At the r2SCAN level, the (0 1 0) surface of AuHfN (space group Pmmn) (t_film = 10.1 Å) (remark: doubtful) shows a DOS within ~0.2 eV of EF of 0.256 states/eV per atom. At the HSE06 level, Ge_B in lithium tetrahydridoborate (space group Ama2) (site fraction 1/8) shows a computed largest spacing between adjacent energy levels near the Fermi level of 3.114 eV, a computed HOMO-LUMO gap of 1.462 eV, a net spin magnetisation per cell of 1 μ_B and a largest local spin magnetic moment μ_spin of 0.174 μ_B. According to HSE06, Ge_As (site 1 of 2) in Ga3In3P4As2 (space group P1) (site fraction 1/6) has a computed largest spacing between adjacent energy levels near the Fermi level of 0.485 eV and a computed HOMO-LUMO gap of 0.000 eV. At the PET-OMAD-S (machine-learned potential) level, In_Ag in Cu8Ag (space group I4/mmm) (site fraction 1/5) shows a substitution energy E_sub of -0.07 eV. At the HSE06 level, Ti_Lu in zircon lutetium vanadate (site fraction 1/6) (remark: doubtful) shows a computed largest spacing between adjacent energy levels near the Fermi level of 2.228 eV. As measured, undoped LuVO4 (I41/amd) has a band gap of 3.87 eV (luminescence excitation spectra). At the rev-vdW-DF2 level, a two-dimensional structure of PtSn2NbS8 (space group P2/m) (N = 2 layers) (remark: doubtful) shows a work function of 5.78 eV. At the PET-OMAD-S (machine-learned potential) level, SnPb2SSe2 (space group Imm2) (remark: without LO-TO splitting) shows a highest phonon wavenumber at q = 0 (without LO–TO splitting) of 168 cm-1. According to PBEsol, Ag4Si (space group Cc) has a lattice parameter a of 7.667 angstrom, a cell length b of 7.666 angstrom and a cell parameter along the c axis of 5.694 angstrom. According to PBEsol, P_S (site 1 of 2) in ordered AgGaS1.5Te0.5 (space group C2) (site fraction 1/12) (remark: doubtful) has a net spin magnetisation per cell of 0.325 μ_B and a largest local spin magnetic moment μ_spin of 0.075 μ_B. At the PET-OMat-S (machine-learned potential) level, Cu3Au2 (space group I4/mmm) shows an average volume per atom of 14.3 Å^3/atom. At the vdW-DF level, La substituting for Ba in Rb2BaO2 (space group C2/m) (1 in 7) (remark: doubtful) shows a net spin magnetisation per cell of 0.000 μ_B and a largest local spin magnetic moment μ_spin of 0.000 μ_B. According to N12, V_Ba^{0} (9-fold site) in Bi5Ba8Se (space group I-4) (28 atoms per supercell) has a DOS within ~0.4 eV of EF of 0.742 states/eV per atom.